First-principles data

* hexagonal scandium indium nitride (Sc2InN) (P63/mmc, hexagonal): r²SCAN lowest principal value of ρe-ph at 300 K from the r2SCAN functional 16.12 uOhm cm, resistivity anisotropy ρ_max/ρ_min (r2SCAN) 4.93, Ziman resistivity ρe-ph at T = 77 K (r²SCAN) 2.87 uOhm cm, r2SCAN relative temperature coefficient of the electron-phonon resistivity, d(ln ρ)/dT, at 300 K 0.395 % per K, Drude momentum relaxation time at T = 300 K calculated with r²SCAN 11.9 fs, r2SCAN plasma frequency 4.33 eV
* hexagonal Sc2AsSe (P63/mmc, hexagonal): r²SCAN volume per atom 20.6 Å³/atom
* Hg2CdZnSe4 (I-42m), temperature: 300, mass of: Hg, mass: 24.3: Boltzmann equation in r2SCAN+rVV10, with Hg's mass set to 24.3 mean phonon Γ/ω at 300 K (r2SCAN BTE, atomic mass of one species altered) 8.37 %
* MgP4Te (P21): r2SCAN+rVV10 total magnetic moment per atom 0.00 Bohr magnetons per atom
* Zn15In2P12 (F222): Boltzmann equation in r2SCAN r2SCAN Boltzmann-equation mean phonon linewidth relative to frequency at 300 K 9.70 %
* orthorhombic CuGe2P3 (Imm2, orthorhombic), temperature: 300: Boltzmann equation in PET-MAD, on a structure that the potential relaxed and DFT didn't isotropic average of the lattice thermal conductivity κl at 300 K from MLP-based BTE calculations 25.74 W/(m K), κph at 300 K along the most thermally conductive direction, from the BTE using a machine learning potential (MLP) 26.28 W/(m K), lattice thermal conductivity along the least conductive direction at 300 K (BTE, machine-learned potential) 25.15 W/(m K), κph anisotropy ratio (max/min, 300 K, MLFF + BTE) 1.04, mean lattice contribution to the thermal conductivity at 300 K with all elements monoisotopic (Boltzmann equation, machine-learnt potential) 27.12 W/(m K), mean relative phonon linewidth at 300 K (BTE, machine-learning potential) 1.01 %; vs experimental value: CuGe2P3 (phase not stated): thermal conductivity = 3.76 W/(m K) (300 K)
* rhombohedral copper zinc silicide (Cu14Zn9Si3) (R3m, rhombohedral): r²SCAN ΔEf -0.07 eV/atom
* monoclinic Ca6RuBi2 intermetallic (P21/c, monoclinic): r²SCAN volume per atom 33.1 Å³/atom
* cubic cesium strontium hydride (CsSrH3) (Pm-3m, cubic): r2SCAN+rVV10 volume per atom 22.5 Å³/atom
* AcTa2O6 (P4/mmm): r²SCAN ΔEf -3.29 eV/atom
* monoclinic bismuth pyrotitanate (Cc, monoclinic), (11-1) slab: r²SCAN surface energy per unit area 0.81 J m⁻²
* tetragonal SrCuAl3 intermetallic (I4mm, tetragonal): r2SCAN with the coupling to phonons γ (r2SCAN) 5.34 mJ/(mol K²)
* monoclinic SrGe5(P2Se6)3 (Pc, monoclinic): HSE06 calculated electronic band gap 2.08 eV
* rhombohedral barium strontium nickel oxide (Ba2SrNi3O9) (R-3c, rhombohedral), (01-12) slab, non-spin-polarized: r2SCAN+U+rVV10 surface energy per unit area 1.06 J m⁻²
* trigonal Ge(TeO3)2 (P-3, trigonal): HSE06+D3 calculated electronic band gap 3.87 eV
* rhombohedral potassium dysprosium telluride (KDyTe2) (R-3m, rhombohedral): r2SCAN+rVV10 elastic shear modulus 21 GPa, Young's modulus 52 GPa
* orthorhombic VSO4 (Cmcm, orthorhombic): r²SCAN elastic shear modulus 48 GPa, Young's modulus 120 GPa
* tetragonal tantalum rhenium carbide (Ta3ReC2) (P4mm, tetragonal): r²SCAN elastic shear modulus 162 GPa, Young's modulus 411 GPa
* Li2O (Fm-3m), element: O: harmonic phonons in HSE06 (as a correction to r2SCAN's) lowest ω_opt(Γ) from HSE06 (< 0 if imaginary) 452 cm⁻¹, highest zone-centre mode wavenumber from HSE06 neglecting LO/TO splitting 542 cm⁻¹, wavenumber of the softest cell-doubling phonon with the HSE06 hybrid functional (negative when imaginary) 242 cm⁻¹, minimum phonon frequency ω_min from the HSE06 hybrid functional (negative if imaginary, otherwise 0) 0 cm⁻¹, HSE06 maximum phonon frequency ω_max 744 cm⁻¹, average vibrational frequency calculated with the HSE06 hybrid functional 443 cm⁻¹; vs experimental value: highest zone-centre phonon = 520 cm⁻¹ (antifluorite, powder, Raman spectroscopy)
* rhombohedral copper tin sulfide (Cu2SnS4) (R-3m, rhombohedral): r2SCAN, with independent particles film extinction coefficient at 193 nm 1.79, n_film(193 nm) 2.14
* Ti2MoC2N (P63/mmc): r²SCAN electron-phonon resistivity at 300 K 85.8 uOhm cm
* W3N2 (R-3m), (10-17) surface: r²SCAN workfunction 4.32 eV
* rhombohedral PbGeTe2 (R3m, rhombohedral): r2SCAN+rVV10 volume per atom 30.6 Å³/atom
* tetragonal Tl3PbZrSe4I (P41, tetragonal): HSE06 calculated electronic band gap 1.78 eV